Crystal; Symmetry; Case; Theory; Volume [Å³/atom]; measured
orthorhombic Li2FeO3; Cmc21; -; GGA-PBEsol; 11; -
cubic LuI2; Fm-3m; -; r²SCAN; 34; -
SbNb2VO10; Pm; -; GGA-PBE; 14; -
BaAl2ZrO6; P21/m; at 1.5 GPa; rigid-ion Morse (force field); 13; -
rhombohedral ordered HgTe0.5S0.5; R-3m; -; GGA-PBE; 25; -
fcc Cu; -; [111] axis strained uniaxially by +3%; EAM (force field); 12; unstrained Cu (Fm-3m): volume = 11.81 Å³/atom (diffraction)
Co2CO; P-6m2; -; SevenNet-0 (machine-learned potential); 9; -
V3Co; Pm-3n; +1.6% biaxial strain in the (001) plane; SevenNet-0 (machine-learned potential); 13; -